Rb2PtI6 (Fm-3m): calculated and measured properties

Band gap. In the lab it is 1.33 eV (optical gap, powder). Calculations give 0.00 eV with DFT-LDA, 1.84 eV with QSGW with the vertex, 0.20 eV with PBE+SOC, 0.23 eV with DFT (PBEsol), 0.45 eV with r2SCAN+rVV10, 1.81 eV with PBE0@PBE, 0.50 eV with DFT (PBE), 1.72 eV with GW (G0W0 from r2SCAN), 0.68 eV with rSCAN, 0.61 eV with r2SCAN meta-GGA, 1.11 eV with HSEsol, 1.02 eV with HSE06 hybrid DFT, 0.84 eV with mBJ and 0.91 eV with GLLB-SC.

Volume. Measurements give 39.20 Å³/atom (diffraction). Calculations give 43.66 Å³/atom with BLYP, 40.89 Å³/atom with r2SCAN meta-GGA, 38.61 Å³/atom with PET-MAD-S 1.6+D3(BJ) (machine-learned potential), 41.42 Å³/atom with LAK, 38.99 Å³/atom with HSEsol, 42.67 Å³/atom with SevenNet-l3i5 (machine-learned potential), 38.44 Å³/atom with DFT (PBEsol), 38.29 Å³/atom with PET-OMAD-S (machine-learned potential), 38.45 Å³/atom with vdW-DF-cx, 38.04 Å³/atom with SevenNet-0+D3(BJ) (machine-learned potential), 35.61 Å³/atom with DFT-LDA, 40.47 Å³/atom with PET-MAD-S 1.6 (machine-learned potential), 42.52 Å³/atom with PET-OMat-S (machine-learned potential) and 42.76 Å³/atom with DFT (PBE).

Lattice constant a. Measurements give 11.217 Å (diffraction). Calculations give 11.38 Å with r2SCAN meta-GGA, 11.54 Å with DFT (PBE) and 11.14 Å with DFT (PBEsol).